First-principles data

We ran LAK on L12 AgPt$_3$ (Pm$\bar{3}$m, No. 221) (+1.6% strain applied along the [001] axis) and found that its cell volume per atom is 16.7 Å³/atom. Experiment gives unstrained AgPt3 (Pm-3m) a volume of 14.83 Å³/atom (diffraction).

We ran WC on CaNa$_2$O$_2$ (P$\bar{3}$m1, No. 164) and found that its heat of formation is -1.89 eV/atom.